{"compound": "Ag4OF2", "space_group": "I4/mmm", "method": "HSE06", "theoretical VBM–CBM gap [eV]": 0.63}
{"compound": "RbAgPuSe2S", "space_group": "P21/m", "method": "HSE06", "theoretical VBM–CBM gap [eV]": 0.58}
{"compound": "PdAu2In2", "space_group": "R-3m", "method": "HSE06", "theoretical VBM–CBM gap [eV]": 0.00}
{"compound": "Fr2VSe2S", "space_group": "C2/m", "method": "HSE06", "theoretical VBM–CBM gap [eV]": 2.09}
{"compound": "La6Bi3SbAs2", "space_group": "C2/m", "method": "HSE06", "theoretical VBM–CBM gap [eV]": 0.00}
{"compound": "FePd3Cu2", "space_group": "P4/mmm", "method": "HSE06", "theoretical VBM–CBM gap [eV]": 0.00}
{"compound": "Ba2ZnS3", "space_group": "Pnma", "method": "HSE06", "theoretical VBM–CBM gap [eV]": 2.99, "experiment": "band gap = 3.18 eV (powder, optical absorption spectrum)"}
{"compound": "K2WF6", "space_group": "P42/mnm", "method": "HSE06", "theoretical VBM–CBM gap [eV]": 2.17}
{"compound": "La3LuZr4O14", "space_group": "R-3m", "method": "r2SCAN", "theoretical VBM–CBM gap [eV]": 4.09}
{"compound": "rock-salt CdS", "space_group": "Fm-3m", "method": "GW (G0W0@r²SCAN)", "theoretical VBM–CBM gap [eV]": 1.37, "experiment": "CdS (wurtzite, P63mc): band gap = 2.5 eV"}
{"compound": "PbAu2F8", "space_group": "I422", "method": "HSE06", "theoretical VBM–CBM gap [eV]": 3.65}
{"compound": "calcite-type scandium borate", "method": "HSE06", "theoretical VBM–CBM gap [eV]": 6.30}
{"compound": "Ba3Pb2ThO9", "space_group": "P-3m1", "method": "r2SCAN", "theoretical VBM–CBM gap [eV]": 1.26}
{"compound": "C18H20CuN6O10", "space_group": "P-1", "method": "r²SCAN+rVV10", "theoretical VBM–CBM gap [eV]": 1.83}
{"compound": "Ba2O(SO4)", "space_group": "C2/m", "method": "HSE06", "theoretical VBM–CBM gap [eV]": 4.95}
{"compound": "RbKBa2Br6", "space_group": "R3", "method": "HSE06", "theoretical VBM–CBM gap [eV]": 5.73}